DFT results

## In4Al3NP6 (R3m)
PET-OMat-S (machine-learned potential) results
stiffness matrix element C44: 33.23 GPa
νH: 0.279
calculated Vickers hardness (empirical relation): 5.671 GPa
polycrystalline longitudinal sound velocity: 5.596 km/s
shear sound speed (polycrystalline): 3.098 km/s
Debye characteristic temperature from elastic data: 364.3 K

## Sc2InSe (R-3m), +3% uniaxial strain along [11-20]
r2SCAN results
average transverse strain: -0.947 %

## Cd4HgS4Te (Imm2)
TASK results
theoretical energy band gap: 1.46 eV

## 4H-ZnSe (P63mc), started as P63mc (form 2)
HSE06 results
theoretical energy band gap: 2.45 eV
measured: ZnSe (F-43m): band gap 2.8 eV (0 K)

## LaO3Y (R-3), external pressure of 3 GPa
DD-r2SCANH results
theoretical energy band gap: 6.37 eV

## CuFeNi6 (P4/mmm)
LDA results
formation energy per atom: -0.03 eV per atom

## Pt6Ta7 (R-3m), [11-20] axis strained uniaxially by -1.5%
EAM (force field) results
atomic volume: 17.3 A^3/atom

## CoYZn4 (F-43m)
r2SCAN+rVV10 results
formation energy per atom: -0.18 eV per atom

## As3B2In4Sb3 (P-4m2)
r2SCAN results
DOS within ~0.4 eV of EF: 0.135 states/eV per atom
arithmetic mean of the Voigt and Reuss shear moduli: 27.12 GPa
Hill-averaged Young's modulus: 70.89 GPa
stiffness matrix element C11: 92.55 GPa
stiffness matrix element C12: 42.75 GPa
stiffness matrix element C13: 45.49 GPa

## C15 LaNi2 (Fd-3m)
r2SCAN results
mass density: 8.717 g/cc
average nearest-neighbor distance: 2.733 Å
length of lattice vector a: 7.310 Å
average nearest-neighbor distance at the 16-coordinate La site: 3.064 Å
measured: a = 7.312 Å (diffraction)

## Ca2TiRh3 (R-3m), +3.6% biaxial strain in the (11-20) plane
LAK results
theoretical energy band gap: 0.00 eV

## Al6GaN8Sc (P3m1)
rSCAN results
atomic volume: 11.0 A^3/atom

## Al2B2P3Sb (P3m1)
PET-OMAD-S (machine-learned potential) results
atomic volume: 16.6 A^3/atom

## InLaN8Sc6 (C2/m)
rSCAN results
atomic volume: 12.5 A^3/atom

## Bi3CoMn (Cmmm), shear strain of +1.8% between the [001] and [010] directions
SOGGA11 results
magnetic moment per atom: 0.77 Bohr magnetons per atom

## Cu3MnTe4 (P-43m)
PBEsol results
remark: without LO-TO splitting
highest Γ-point phonon frequency: 229 cm^-1

## Al3As2Ga5Sb6 (Cm)
PBEsol results
me*: 0.04 m0

## GeSSe (P-4m2)
rMGGAC results
theoretical minimum direct band gap: 1.110 eV

## C24H20ClNO2Te2 (P-1)
rVV10 results
mass density: 1.943 g/cc
average nearest-neighbor distance: 1.212 Å
length of lattice vector a: 9.063 Å
b-axis length: 9.290 Å
unit cell dimension c: 14.50 Å
average nearest-neighbor distance at the 2-coordinate Te site: 2.137 Å

## Al4Mn2Sc (I4/mmm), in the unit cell of ScMn2Ga4
PBEsol+DMFT results
theoretical energy band gap: 0.00 eV

## MoPd2Ti3 (P-3m1)
r2SCAN results
DOS within ~0.4 eV of EF: 0.943 states/eV per atom

## GaLaSn (P6/mmm)
PBEsol results
formation energy per atom: -0.58 eV per atom

## PtRu3 (Imm2)
WC results
DOS within ~0.2 eV of EF: 1.095 states/eV per atom
average Fermi velocity: 3.835 10⁵ m/s

## CrFe2Ru (P4mm)
PBEsol results
remark: not the ground state
atomic volume: 11.7 A^3/atom